Computed values

crystal & symmetry & case & theory & remark & volume [Å³/atom] & observed \\
\hline
RbLiAg2Se2 & C2/m & - & WC & doubtful: it relaxed to a cell whose proportions differ from the given one's by over 8% & 29.3 & - \\
Ti6C2O & P42/mnm & - & HSE06 hybrid DFT & - & 12.6 & - \\
CrNi5C2N2 & Cm & at 6 GPa & CHGNet 0.3.0 (machine-learned potential) & - & 8.7 & - \\
WCr2PtC & P4/mmm & (001)-plane biaxial strain: +1% & HISS & doubtful & 13.2 & - \\
Ca2Ti2SnO8 & C2/m & - & rigid-ion Morse (force field) & - & 13.1 & - \\
RuGa & Immm & - & optB88-vdW & - & 14.8 & RuGa (Pm-3m): volume = 13.64 Å³/atom (diffraction) \\
Hf2Zr2NbN5 & R-3m & - & HISS & - & 11.4 & - \\
Sn2Ge5Se7 & R-3m & (0001)-plane biaxial strain: -3% & MACE-MPA-0 (machine-learned potential) & - & 23.4 & - \\
Si & - & - & GFN1-xTB (tight binding) & - & 22.0 & volume = 20.02 Å³/atom (diffraction) \\
ordered IrSnSe0.5S0.5 & Pc & (010)-plane biaxial strain: -1.2% & r2SCAN meta-GGA & - & 19.3 & - \\
SrSb4O6Br2 & I4/mmm & (001)-plane biaxial strain: -0.75% & r2SCAN+D3(BJ) & - & 17.7 & - \\
ordered CuBS1.5Se0.5 & Pc & uniaxially strained by -3% along [100] & DFT (PBEsol) & - & 14.3 & - \\
rhombohedral BaTiO3 & R3m & - & r2SCAN+D3(BJ)-ATM & - & 12.9 & volume = 12.83 Å³/atom (diffraction) \\
ordered PbTe0.5S0.5 & P4/mmm & - & r2SCAN meta-GGA & - & 31.1 & - \\
cubic LaCuO3 & - & - & DFT (PBEsol) & - & 11.2 & LaCuO3 (P4/mmm): volume = 11.59 Å³/atom (diffraction) \\
α′-Ag3In & Pm-3m & -1.2% uniaxial strain along [110] & vdW-DF-cx & - & 18.1 & unstrained Ag3In (Pm-3m): volume = 17.79 Å³/atom (diffraction) \\
TiRu4Ge3 & I4/mmm & - & DFT (PBEsol) & - & 13.5 & - \\
PtFe15 & Pm-3m & - & DFT (PBEsol) & - & 11.5 & - \\
wolframite-type NiMoO4 & P2/c & - & DFT (PBEsol) & - & 10.2 & - \\
ordered W0.5Mo0.5ReTe4 & Imm2 & - & r2SCAN+rVV10 & - & 26.2 & - \\
TaTi3Si4C8 & R3m & at 4 GPa & DFT (PBEsol) & - & 11.5 & - \\
Mg3Zn2CdS3Se3 & Cm & - & MACE-MPA-0 (machine-learned potential) & - & 24.5 & - \\
ordered Ta0.5Nb1.5AsN & Cm & at 4.5 GPa & DFT (PBEsol) & - & 13.5 & - \\
NiMn2TiO6 & R3 & - & r2SCAN meta-GGA & - & 10.0 & - \\